How well do first-principles methods describe C8H9BO5 (P-1)?

### Volume
| source | value | notes |
|---|---|---|
| r²SCAN+rVV10 | 8.92 Å³/atom | calculated |
| expt. | 9.34 Å³/atom | 100 K, diffraction |